Simulation summary

As measured, unstrained InN (P63mc) has a volume of 15.39 Å³/atom (diffraction). Calculations on indium(III) nitride [No. 216] (+1.2% (001) biaxial strain) with DFT (LDA) yield a volume per atom of 15.1 A^3/atom.

With MACE-MPA-0 (machine-learned potential), we obtain for CuCdAlS3 [No. 8] (+1% (001) biaxial strain) an E_strain of 1.044 meV per atom and an average in-plane stress (tensile positive) of 0.790 GPa.

With r²SCAN+SOC, we obtain for ZrPd6Pt2 [No. 71] a volume per atom of 15.5 A^3/atom.

Calculations on CaInAsO [No. 186] with MS-PBEl yield an electron band mass of 0.13 m_e.

Calculations on CuAgHgGeS4 [I-4] with DFT-r2SCAN yield a density of 5.551 g cm⁻³, an avg. NN distance r_NN of 2.332 Å, a lattice parameter a of 5.632 Å, a c of 10.80 Å, an average distance from Cu to its 4 nearest neighbors of 2.287 Å and an average distance from Ag to its 4 nearest neighbors of 2.531 Å.

Calculations on Ba3CoO6 [No. 12] (using the Ba3IrO6 cell parameters) with DFT-r2SCAN (remark: doubtful: two programs disagree under PBEsol) yield a largest single-site spin moment (m_max) of 1.825 μB.

With PET-OMAD-S (machine-learned potential), we obtain for AgCu2AsTe4 [No. 121] (-1.6% (001) biaxial strain) an E_strain of 2.204 meV per atom and an average in-plane stress (tensile positive) of -0.797 GPa.

Calculations on Hf2Pt2Se7Te [No. 156] (at p = 8 GPa) with rVV10 yield a volume per atom of 21.6 A^3/atom.

Calculations on Sc4SnN2S [No. 187] with r²SCAN+SOC yield an electronic density of states near the Fermi level (within about 0.2 eV) of 0.339 states/eV per atom.

With DFT-HSE06, we obtain for PbPtO4 [No. 65] (using the SnPtO4 cell parameters) (remark: doubtful) a computed smallest valence-to-conduction band gap at the same k-point of 0.523 eV.

Calculations on CaMg3O2S2 [No. 5] with r²SCAN+rVV10 yield a hole effective mass m_h* harmonically averaged over directions of 2.293 m_e.

Calculations on SrLaIr2P2 [No. 164] with DFT-HSE06 yield an enthalpy of formation of -1.09 eV atom⁻¹.

Calculations on Fr2CdH4 [I4/mmm] (+1.8% shear strain between [001] and [110]) with HISS (remark: without LO-TO splitting) yield a highest phonon wavenumber at q = 0 (without LO–TO splitting) of 1115 cm⁻¹.

In the lab, Nb2N (hexagonal close-packed, P63/mmc) at ambient pressure shows a density of 8.08 g/cm³ (pycnometry). Calculations on diniobium nitride [No. 166] (at p = 8 GPa) with DFT-r2SCAN yield a lattice parameter a of 3.009 Å, a c of 15.12 Å, a density of 8.393 g cm⁻³, an avg. NN distance r_NN of 2.164 Å and an average nearest-neighbor distance at the 3-coordinate Nb site of 2.164 Å.

With DFT (LDA), we obtain for Sc2Al3Ge [No. 166] an enthalpy of formation of -0.56 eV atom⁻¹.

With PET-OMAD-S (machine-learned potential), we obtain for YSc2AlN4 [No. 47] an enthalpy of formation of -1.73 eV atom⁻¹.